DFT results

* Fe₂NiO₄ [Ima2]: r²SCAN+U largest atomic moment 4.00 μB, magnetisation 1.24 T, lead of parallel spins over the best other order -58 meV per magnetic atom [expt.: Fe2NiO4 (inverse spinel, Fd-3m): ordered moment = 4.86 μB (for Fe, tetrahedral A site, neutron diffraction); Fe2NiO4 (spinel, Fd-3m): saturation magnetisation = 0.339 T (290 K)]
* SrGeRuO5 [C2/c]: DFT-r2SCAN largest atomic moment 0.83 μB, magnetisation 0.00 T, lead of parallel spins over the best other order -165 meV per magnetic atom
* Al₂Co₂Cs₄O₉ [P-3]: r²SCAN+U largest atomic moment 2.97 μB, magnetisation 0.00 T, lead of parallel spins over the best other order -8 meV per magnetic atom
* Mn₂O₄H [Pm]: r²SCAN+U (remark: the magnetic order is undecided) largest atomic moment 3.37 μB, magnetisation 1.14 T, lead of parallel spins over the best other order 0.0 meV per magnetic atom
* FeCo₂NiSe₄ [I-42m]: DFT-r2SCAN (remark: the magnetic order is undecided) largest atomic moment 3.00 μB, magnetisation 0.14 T, size of the spin polarisation at Fermi level 87 %, lead of parallel spins over the best other order -125.9 meV per magnetic atom
* PdNiLi₂F₆ [I4/mmm]: r²SCAN+U largest atomic moment 1.67 μB, magnetisation 0.00 T
* YbB₂ [P6/mmm]: DFT-r2SCAN largest atomic moment 0.39 μB, magnetisation 0.00 T, size of the spin polarisation at Fermi level 0.0 %, lead of parallel spins over the best other order -1 meV per magnetic atom
* Co₂SrBaO₆ [P-6m2]: r²SCAN+U (remark: the magnetic order is undecided) largest atomic moment 0.96 μB, magnetisation 0.18 T, lead of parallel spins over the best other order 0.0 meV per magnetic atom
* ScGdS₃ [Pnma]: r²SCAN+rVV10 largest atomic moment 6.97 μB, magnetisation 0.00 T, lead of parallel spins over the best other order -1 meV per magnetic atom
* post-perovskite CoNaF₃: DFT-r2SCAN largest atomic moment 2.60 μB, magnetisation 0.00 T, lead of parallel spins over the best other order -36 meV per magnetic atom [expt.: CoNaF3 (Pnma): ordered moment = 2.89 μB (for Co, 4 K, powder neutron diffraction)]
* TiCrTe₂ [P-3m1]: DFT-r2SCAN largest atomic moment 3.80 μB, magnetisation 0.00 T, size of the spin polarisation at Fermi level 0.0 %, lead of parallel spins over the best other order -6 meV per magnetic atom
* NpSi [Pnma]: DFT-r2SCAN largest atomic moment 3.86 μB, size of the spin polarisation at Fermi level 4 %
* Ba3N2 [P-3m1]: DFT-r2SCAN (remark: the magnetic order is undecided) largest atomic moment 0.14 μB, magnetisation 0.02 T, size of the spin polarisation at Fermi level 60 %, lead of parallel spins over the best other order 2.5 meV per magnetic atom
* MnLiTe₂ [Cm]: DFT-r2SCAN largest atomic moment 4.25 μB, magnetisation 0.00 T, size of the spin polarisation at Fermi level 0.0 %, lead of parallel spins over the best other order -42 meV per magnetic atom
* AlCo₄Sc₃ [I4/mmm]: DFT-r2SCAN largest atomic moment 1.10 μB, magnetisation 0.00 T, size of the spin polarisation at Fermi level 0.0 %, lead of parallel spins over the best other order -64.2 meV per magnetic atom
* CoO₂H₂ [P2₁2₁2₁]: r²SCAN+rVV10 largest atomic moment 2.39 μB, magnetisation 0.00 T, lead of parallel spins over the best other order -42 meV per magnetic atom
* VLi₂HO₂ [P-3m1]: DFT-r2SCAN largest atomic moment 1.40 μB, magnetisation 0.00 T, lead of parallel spins over the best other order -79 meV per magnetic atom
* Ti₂NaCl₆ [R3]: r²SCAN+U+rVV10 (remark: the magnetic order is undecided) largest atomic moment 1.24 μB, magnetisation 0.17 T, lead of parallel spins over the best other order -0.2 meV per magnetic atom
* HfSc₃ [P-6m2]: DFT-PBE largest atomic moment 0.34 μB, magnetisation 0.12 T, size of the spin polarisation at Fermi level 3 %, lead of parallel spins over the best other order 0.0 meV per magnetic atom
* Eu4As2O [I4/mmm]: r²SCAN+rVV10 largest atomic moment 6.81 μB, magnetisation 1.86 T, size of the spin polarisation at Fermi level 97 %, lead of parallel spins over the best other order 11 meV per magnetic atom
* CrKRb₂F₆ [Fm-3m]: DFT-r2SCAN largest atomic moment 2.39 μB, magnetisation 0.20 T, lead of parallel spins over the best other order 0.0 meV per magnetic atom
* Co₂Fe₃Ca [P6/mmm]: DFT-r2SCAN largest atomic moment 2.91 μB, magnetisation 1.51 T, size of the spin polarisation at Fermi level 56 %, lead of parallel spins over the best other order 113.4 meV per magnetic atom
* CrCs₃Cl₅ [I4/mcm]: DFT-PBE largest atomic moment 3.21 μB, magnetisation 0.00 T, lead of parallel spins over the best other order 0.0 meV per magnetic atom
* CuRb₄Si₂O₇ [P-1]: DFT-r2SCAN largest atomic moment 0.62 μB, magnetisation 0.00 T, lead of parallel spins over the best other order -1 meV per magnetic atom
* Cr₃O₄ [I4₁/amd]: DFT-r2SCAN largest atomic moment 2.96 μB, magnetisation 0.00 T, lead of parallel spins over the best other order -44 meV per magnetic atom
* Al₂NiCo [Fm-3m]: DFT-PBE largest atomic moment 0.59 μB, magnetisation 0.19 T, size of the spin polarisation at Fermi level 27 %, lead of parallel spins over the best other order 12 meV per magnetic atom
* MnPbCs₄Te₄ [I222]: DFT-PBE largest atomic moment 4.23 μB, magnetisation 0.00 T, lead of parallel spins over the best other order -1 meV per magnetic atom
* AuMnCsSe₂ [Cmme]: r²SCAN+rVV10 largest atomic moment 4.17 μB, magnetisation 0.00 T, lead of parallel spins over the best other order -187 meV per magnetic atom
* CoFeY [Imma]: DFT-r2SCAN largest atomic moment 2.71 μB, magnetisation 0.75 T, size of the spin polarisation at Fermi level 40 %
* Rb2MnCl4 [I4/mmm]: r²SCAN+U largest atomic moment 4.47 μB, magnetisation 0.00 T, lead of parallel spins over the best other order -30 meV per magnetic atom [expt.: ordered moment = 4.4 μB (tetragonal, for Mn, 4.2 K)]
* Mn₃CaBa₃O₉ [P-6m2]: r²SCAN+U largest atomic moment 4.11 μB, magnetisation 0.00 T, lead of parallel spins over the best other order -83 meV per magnetic atom
* CrAl₂GaO₆ [R3]: r²SCAN+U largest atomic moment 2.43 μB, magnetisation 0.00 T, lead of parallel spins over the best other order -2.2 meV per magnetic atom